Calculated properties

| Compound | Space group | Theory | Result | observed |
|---|---|---|---|---|
| SrCa4CdTe6 | C2/m | TASK | directional harmonic mean hole mass ⟨1/mh*⟩⁻¹ 0.436 m_e | - |
| Ga₂La | No. 191 | r2SCAN+SOC | average volume per atom 24 A^3/atom | volume 23.79 Å³/atom (diffraction) |
| Ca₂CdO₆W | No. 146 | CHGNet 0.3.0+D3(BJ) (machine-learned potential) | single-crystal elastic constant C44 30.11 GPa; Poisson's ratio (Hill) 0.353; longitudinal sound velocity vl (polycrystalline) 4.872 km s⁻¹; vt (polycrystal) 2.320 km s⁻¹; Debye temperature ΘD from the average sound velocity 327.0 K | - |
| In₉MoNb₂ | No. 69 | PBEsol+DMFT | largest screened d-shell local moment in the paramagnetic phase 0.695 μB; largest instantaneous d-shell magnetic moment 1.931 μB; mass enhancement m*/m 1.491 | - |